First-principles data

Rb2HfCl2I4 (C2/m) by HSE06 hybrid DFT => calculated smallest direct gap 3.428 eV
AgPbCl3 (Pm) by HSE06 hybrid DFT => calculated smallest direct gap 4.278 eV
Sn3SbO4F3 (R3) by DFT-LDA => calculated smallest direct gap 2.797 eV
ordered Zn0.5Hg0.5S (Pmn2_1), -1.5% biaxial strain in the (001) plane by HSE06 hybrid DFT => calculated smallest direct gap 1.497 eV
Na2PtSe2 (Cmc2_1), +2.4% uniaxial strain along [010] by MN12-SX => calculated smallest direct gap 2.568 eV
Ga4AlP4As (I-4m2) by DD-r2SCANH => calculated smallest direct gap 2.250 eV
beta-Ga2Se3 (Cc), +4.5% biaxial strain in the (010) plane by HSE06 hybrid DFT => calculated smallest direct gap 1.873 eV [measured: unstrained Ga2Se3 (β, Cc): band gap = 1.98 eV (300 K, electrical)]
ZrOsIrAl (F-43m) by HSE06 hybrid DFT => calculated smallest direct gap 1.109 eV
TlCdRhCl6 (P312), -1% biaxial strain in the (10-10) plane by HSE06 hybrid DFT => calculated smallest direct gap 3.385 eV, energy relative to the unstrained cell 0.526 meV/atom, mean in-plane stress, positive in tension -0.294 GPa
ZnGa2SnN4 (I-42m) by DFT (PBEsol) => calculated smallest direct gap 0.682 eV
GaAl5PAs5 (P3m1), +1.2% biaxial strain in the (0001) plane by GW (G0W0@r2SCAN) => calculated smallest direct gap 2.191 eV
strontium zinc oxide (SrZnO2) (R-3m) by PBEsol+D3(BJ) => calculated smallest direct gap 2.997 eV [measured: SrZnO2 (Pnma): band gap = 3.95 eV (nanostructure, optical absorption edge)]
strontium dialuminate (SrAl4O7) (C2/c), +2% biaxial strain in the (001) plane by DFT (PBEsol) => calculated smallest direct gap 3.622 eV [measured: SrAl4O7 (C2/c): optical gap = 5.11 eV (powder, doped with 15% Dy3+, combustion synthesis, UV absorption)]
CaAl2O4 (P21/m), -0.8% biaxial strain in the (001) plane by AM05 => calculated smallest direct gap 5.248 eV
GaBrI2 (P-1), at 8 GPa by r2SCANh => calculated smallest direct gap 2.346 eV
PbYAgS2Se (Cmcm) by DFT-LDA => calculated smallest direct gap 1.405 eV
ordered W0.75Mo0.25Se2 (P-6m2), -2.4% biaxial strain in the (0001) plane by GFN1-xTB (tight binding) (remark: doubtful: it relaxed to a cell whose proportions differ from the given one's by over 8%) => calculated smallest direct gap 1.578 eV
LuScCu2O2Te2 (P4mm) by DD-RSH-CAM => calculated smallest direct gap 2.366 eV
HgHBr (P1) by r2SCAN+D3(BJ) (remark: doubtful) => calculated smallest direct gap 2.396 eV
MgBeZn2Te4 (R3m), -1.6% biaxial strain in the (10-10) plane by TASK => calculated smallest direct gap 2.992 eV
ordered Sc0.5Al0.5N (R3m), +2% biaxial strain in the (0001) plane by HSE06 hybrid DFT => calculated smallest direct gap 4.282 eV
AgSbO2 (C2/c), on the lattice of NaSbO2 by HSE06 hybrid DFT => calculated smallest direct gap 2.199 eV
SrLi2GeS2Se2 (C2), -2% biaxial strain in the (001) plane by MS0 => calculated smallest direct gap 2.293 eV
Ga3AlP3N (Pmm2) by r2SCAN+rVV10 => calculated smallest direct gap 0.392 eV